At the SCAN level, FLi2 (P-3m1, #164) (uniaxial strain ε = -1.6% along [11-20]) (remark: doubtful) shows a N(E) within ~0.2 eV of E_F of 0.121 states/eV per atom.
According to GGA-PBEsol, CsCl-type platinum manganese (remark: not the ground state) has a N(E) within ~0.2 eV of E_F of 0.668 states/eV per atom, an avg. Fermi velocity v_F of 5.288 10⁵ m/s, a spin polarization near the Fermi level of -37.90 % and a largest atomic spin magnetic moment of 3.652 μB. When MnPt (P4/mmm) is measured, the ordered moment is 4.3 μB (for Mn, atomically ordered).
According to SevenNet-0 (machine-learned potential), Cu2GaAlO4 (P2/m) has a Voigt–Reuss–Hill shear modulus of 57.46 GPa and an E_VRH of 154.3 GPa.
According to GGA-PBEsol, rock-salt strontium monoselenide (Fm-3m, #225) (+3% isotropic strain within the (001) plane) has an ε_s of 13.1. Experimentally, unstrained SrSe (Fm-3m) has a static permittivity of 8.5.
According to rev-vdW-DF2, MoO6W (Pm, #6) (+3.6% isotropic strain within the (001) plane) has an atomic volume of 13.0 A^3/atom.
At the PBE+D3(BJ) level, AuCuO4 (Amm2, #38) (pressure: 2 GPa) shows an atomic volume of 10.9 A^3/atom.
According to SevenNet-l3i5 (machine-learned potential), tetragonal zirconium trialuminide (+2% isotropic strain within the (001) plane) has an energy relative to the unstrained structure of 6.355 meV/atom and a ⟨σ_∥⟩ (tension positive) of 2.768 GPa.
At the r²SCAN level, AlBN2 (Pmc2_1, #26) (uniaxial strain ε = +3% along [100]) shows an energy relative to the unstrained structure of 9.552 meV/atom and a uniaxial normal stress (compression negative) of 12.81 GPa.
At the r²SCAN level, As3CsHgO6 (R3, #146) (+2% isotropic strain within the (0001) plane) shows a calculated min. direct gap of 2.047 eV.
According to PET-MAD-S 1.6+D3(BJ) (machine-learned potential), In4Se3S (P3m1) has a single-crystal elastic constant C44 of 9.99 GPa.
At the r²SCAN level, O6Pb2RuTi (P4/mmm, #123) shows a N(E) within ~0.2 eV of E_F of 0.136 states/eV per atom.
At the GGA-PBEsol level, Sn3SiO8 (R-3) shows a single-crystal elastic constant C33 of 452.1 GPa, a single-crystal elastic constant C44 of 97.77 GPa, a ν (Hill average) of 0.286, a polycrystalline longitudinal sound velocity of 7.460 km/s, a transverse elastic wave velocity in the polycrystal of 4.084 km/s and a Debye temperature (elastic) of 626.8 K.
According to revPBE, O3-lithium cobalt dioxide (uniaxial strain ε = +1.5% along [0001]) has an energy relative to the unstrained structure of 1.001 meV/atom and a uniaxial normal stress (compression negative) of 2.872 GPa.
According to GGA-PBE, NbO8V3 (P2/m, #10) has an average V-site bond length (6 nearest neighbors) of 1.973 Å.
According to HSE06@PBE, anti-CdCl2-type dicesium oxide has a calculated min. direct gap of 2.939 eV. When it is measured, the smallest direct gap is 2.2 eV (powder, 4.2 K, optical absorption).
According to DFT-LDA, MgCdZn2O4 (Pm) (+1% uniaxial strain along [001]) has a maximum first-shell Cd–neighbour separation r_max of 2.189 Å and a mean transverse strain ε_trans of -0.392 %.